Calculated properties

When rhombohedral NiTlCl₃ in R3̄m, No. 166 is calculated with HSE06, the calculated minimum direct energy gap is 3.92 eV.
When trigonal Pd₃NiHg₂S₆ in P3̄m1, No. 164 is calculated with r2SCAN+rVV10, the formation enthalpy is -0.39 eV/atom.
We ran r2SCAN on tetragonal Ni₈Ta in I4/mmm, No. 139 and found that its volume is 11.2 A^3/atom.
In experiments on MnCl2 (CdI2 type), the formation enthalpy is -481 kJ/mol, or -1.66 eV/atom. When tetragonal MnCl₂ in P4₂/mnm, No. 136 is calculated with r2SCAN+U, the formation enthalpy is -1.62 eV/atom.
When Ta3Rh4Al in P4/mmm is calculated with PBE, the crystal density is 13.20 g/cm3, the energy above the convex hull of competing phases is -16 meV per atom, the cohesive energy Ec is 6.99 eV/atom and the total DOS at the Fermi energy is 0.37 per eV per atom.
We ran r2SCAN+rVV10 on W3Te2Se4 in Cmcm and found that its crystal density is 9.21 g/cm3, its energy above the convex hull of competing phases is 21 meV per atom and its cohesive energy Ec is 4.98 eV/atom.
Experimentally, Zn2EuAs2 (P-3m1) has an ordered moment of 7.33 μB (single crystal, for Eu, 4 K, single-crystal neutron diffraction) and a saturation moment per atom of 1.4 μB (trigonal, single crystal, 2 K, VSM magnetization). When trigonal Zn₂EuAs₂ in P3̄m1, No. 164 is calculated with r2SCAN (remark: the magnetic order is undecided), the largest local moment is 6.83 μB, the μ_0M_s is 0.75 T, the abs((N_↑ − N_↓)/(N_↑ + N_↓)) at EF is 86 % and the min(E_non-FM) − EFM is 2 meV per magnetic atom.
We ran PBE on cubic IrLaC in P2₁3, No. 198 and found that its formation enthalpy is -0.23 eV/atom.
When monoclinic Tb₅O₁₀Se₂Cl₃ in C2/m, No. 12 is calculated with HSE06, the volume is 16.4 A^3/atom.
When orthorhombic CuMgP in Pnma, No. 62 is calculated with r2SCAN+rVV10, the net spin moment is 0.00 Bohr magnetons per atom.
We ran r2SCAN on rhombohedral VKO₂ in R3̄m, No. 166 and found that its formation enthalpy is -2.27 eV/atom.
When rhombohedral WTiBa₃O₈ in R3m, No. 160 is calculated with r2SCAN, the net spin moment is 0.00 Bohr magnetons per atom.